Crystal	Symmetry	Functional	Theoretical bandgap [eV]	lab value
monoclinic Li5V4O12F	P21/c	HSE06	4.04	-
monoclinic RbY7Te20	Cm	HSE06	0.00	-
cubic Si3As2O9	I-43m	DD-r²SCANH with spin-orbit coupling	7.32	-
hexagonal LiV2Al2C	P63/mmc	r²SCAN+rVV10	0.00	-
monoclinic NaCdAlP2	P2/m	HSE06	1.96	-
orthorhombic Li2MgSnSe4	Pmn21	HSE06	2.65	band gap = 2.62 eV (orthorhombic diamond-like, powder, 300 K, UV-vis-NIR diffuse reflectance)
monoclinic Cs12Ag6Bi5ICl36	C2/m	HSEsol	1.82	-
double perovskite Sr2LuNbO6	-	G0W0 with spin-orbit coupling	5.10	-
monoclinic Sr16Sn7PoO32	P2/m	r²SCANh	3.22	-
tetragonal Gd2MoO6	I41/acd	HSE06	3.74	Gd2MoO6 (C2/c): band gap = 3.28 eV (powder, absorption edge from reflection spectrum)
Cs4HfO4	Ibam	r²SCAN+rVV10	2.84	-
cubic Sc3MgN	Pm-3m	r²SCAN+rVV10	0.00	-